* CaGa2 (space group P6/mmm): PBEsol volume 21 Å³/atom
* AlGaInN3 (space group No. 8): PBE+D3 volume 13 Å³/atom
* AgNaSe (space group No. 129), +0.75% (001) biaxial strain: r²SCAN volume 22 Å³/atom
* N8Si5Zr (space group No. 82), -0.75% (001) biaxial strain: PET-OMAD-S (machine-learned potential) volume 11 Å³/atom
* KAuO2 (space group Cmcm): PBE volume 21 Å³/atom; vs measured: KAuO2 (Pmmm): volume 15.75 Å³/atom (diffraction)
* YSc3InN5 (space group Imm2): MACE-MPA-0 (machine-learned potential) volume 12 Å³/atom
* Au2PbSnO4 (space group P-3m1), at 2.5 GPa: MACE-MPA-0 (machine-learned potential) volume 17 Å³/atom
* DyRuSi (space group No. 62): PBE volume 18 Å³/atom
* BaSrZrSnO6 (space group F-43m): PET-MAD-S 1.6 (machine-learned potential) volume 14 Å³/atom
* naquite (FeSi), +2% (111) biaxial strain: PET-MAD-S 1.6 (machine-learned potential) volume 11 Å³/atom
* GeSe2 (space group No. 43), +0.75% (001) biaxial strain: PBE volume 34 Å³/atom
* AlInN4Sc2 (space group No. 65): PBE volume 11 Å³/atom